Simulation summary

* rhombohedral LiCa2AgI6 [R3]: PBEsol volume per atom 34 A^3/atom
* ilmenite-type MgTiO3, under uniaxial strain of -3% in the [0001] direction: MS1 volume per atom 10 A^3/atom; vs experiment: unstrained MgTiO3 (R-3): volume = 10.25 Å³/atom (diffraction)
* rhombohedral CaHOF [R3m], ε_biax = +1.6% in the (0001) plane: r²SCAN+D4 volume per atom 14 A^3/atom
* TiIrRhSn [I-4m2]: r2SCAN volume per atom 16 A^3/atom
* rhombohedral ordered ZnS0.8Se0.2 [R3m]: MACE-MPA-0 (machine-learned potential) volume per atom 21 A^3/atom
* NbS [P63/mmc], started as wurtzite: r2SCAN volume per atom 19 A^3/atom; vs experiment: volume = 15.42 Å³/atom (diffraction)
* tetragonal BaNiPF [P4/nmm], ε_biax = +1.6% in the (001) plane: PBEsol volume per atom 18 A^3/atom
* monoclinic Ag2SnSTeSe [Cc]: optPBE-vdW volume per atom 30 A^3/atom
* BaCoIrAs2 [F222]: PET-OMat-S (machine-learned potential) volume per atom 21 A^3/atom
* tetragonal Ta2Co [I4/mcm]: HSE06 volume per atom 15 A^3/atom; vs experiment: volume = 15.49 Å³/atom (diffraction)
* trigonal BaZnO2 [P3_121]: r²SCAN+SOC volume per atom 17 A^3/atom; vs experiment: volume = 16.84 Å³/atom (diffraction)
* monoclinic HgMoO4 [C2/c], ε_biax = +2.4% in the (100) plane: PBEsol volume per atom 14 A^3/atom; vs experiment: unstrained HgMoO4 (C2/c): volume = 13.58 Å³/atom (diffraction)
* monoclinic BaHfAs2O8 [C2/m], at 16 GPa: SevenNet-0 (machine-learned potential) volume per atom 13 A^3/atom
* monoclinic MgCd2BeTe4 [Pm]: PET-MAD-S 1.6 (machine-learned potential) volume per atom 31 A^3/atom
* monoclinic ordered Cd0.5Zn0.5Se0.75Te0.25 [C2]: BEEF-vdW volume per atom 29 A^3/atom
* MgBiO3 [R-3], -1% biaxial strain in the (10-10) plane: HSE06 volume per atom 13 A^3/atom
* tetragonal Ba2MnZn2As2O2 [I4/mmm], ε_biax = -1% in the (001) plane: HSE06 volume per atom 19 A^3/atom
* orthorhombic Ta2Ni2Ga [Cmmm]: PBEsol volume per atom 14 A^3/atom
* trigonal NaHgBiF6 [P3]: r2SCAN volume per atom 13 A^3/atom
* rhombohedral Al5P2As2Bi [R3m]: HSE06 volume per atom 23 A^3/atom
* monoclinic ordered In0.5Ga0.25Al0.25P0.5As0.5 [Cm]: LDA volume per atom 24 A^3/atom
* zincblende HgSe, ε_biax = +1% in the (110) plane: SCAN volume per atom 29 A^3/atom; vs experiment: unstrained HgSe (F-43m): volume = 27.98 Å³/atom (diffraction)
* rhombohedral ordered Cd0.2Hg0.4Zn0.4Se [R3m], ε_biax = +2.4% in the (0001) plane: r2SCAN volume per atom 27 A^3/atom
* TiCu2Al [F-43m]: WC volume per atom 13 A^3/atom; vs experiment: TiCu2Al (Fm-3m): volume = 13.66 Å³/atom (diffraction)